Simulation summary

Al3N2P (Imm2, orthorhombic) ((001) plane strained biaxially by +1.6%, remaining dimensions unchanged) was studied in LDA, where its E_strain equals 6.646 meV atom⁻¹ and its mean in-plane normal stress in the tension-positive convention equals 5.002 GPa.
Within MACE-MPA-0 (machine-learned potential), In2CO (I-42d, tetragonal) is found to have a mean atomic volume of 17 Å³ per atom.
Within PET-OMAD-S (machine-learned potential), V2Ta4C3 (P3m1, trigonal) is found to have a G_Hill of 101.0 GPa, a Young's modulus (Voigt–Reuss–Hill average) of 263.7 GPa, an elastic stiffness constant C11 of 426.4 GPa, an elastic stiffness constant C12 of 115.6 GPa, an elastic stiffness constant C13 of 136.4 GPa and an elastic stiffness constant C33 of 403.6 GPa.
TiHf5S6 (P-62m, hexagonal) was studied in PBEsol, where its bulk modulus B equals 162 GPa.
Within r2SCAN, AlCuSSe (Cc, monoclinic) is found to have an average electron effective mass of 0.19 m0.
Within DSH, Sr2Mg3AsP7 (Cm) is found to have a theoretical band-gap energy of 1.6 eV.
Within PBEsol, Ni2PdRhGe2 (P4mm, tetragonal) is found to have an electronic density of states near the Fermi level (within about 0.4 eV) of 0.431 states/eV per atom.
MgHg4Se3Te2 (R3m) was studied in PBEsol, where its G_Hill equals 13.25 GPa, its Young's modulus (Voigt–Reuss–Hill average) equals 36.20 GPa, its elastic stiffness constant C11 equals 69.11 GPa, its elastic stiffness constant C12 equals 37.88 GPa, its elastic stiffness constant C13 equals 30.70 GPa and its elastic stiffness constant C33 equals 69.43 GPa.
Within r2SCAN, CsB2NbO6 (R-3m, rhombohedral) (remark: without LO-TO splitting) is found to have a maximum zone-center phonon frequency (no LO-TO splitting) of 1215 cm^-1.
Within PBEsol, NiO (nickelous oxide) (R-3m, rhombohedral) (-3% uniaxial deformation along [1-100]) is found to have a mean atomic volume of 9 Å³ per atom. Experiment gives unstrained NiO (Fm-3m) a volume of 9.08 Å³/atom (diffraction).
Pd7InAu4 (P-43m, cubic) was studied in r2SCAN, where its electronic density of states near the Fermi level (within about 0.4 eV) equals 1.071 states/eV per atom and its maximum phonon frequency at Γ (simulation cell) equals 190.6 cm^-1.
Pb2BaO3 (Immm, orthorhombic) was studied in r2SCAN, where its average electron effective mass equals 0.30 m0.